QSGW predicts that N in No. 63 (3 GPa) has a calculated band gap of 13.5 eV. When N2 (Pa-3) is measured, the optical gap is 8.5 eV (film, 6 K, VUV absorption).

LDA predicts that Ti₂TeSe₆ in No. 12 has a calculated band gap of 0.0 eV.

HSE06 predicts that thortveitite-type In2Ge2O7 in C2/m (+4.5% shear strain between [001] and [010]) has a calculated band gap of 3.9 eV. In the lab, unstrained In2Ge2O7 (C2/m) shows a band gap of 4.43 eV.

MS-B86bl gives GaS in No. 225 a calculated band gap of 0.0 eV. In the lab, GaS (phase not stated) shows a band gap of 2.5 eV (indirect, bulk).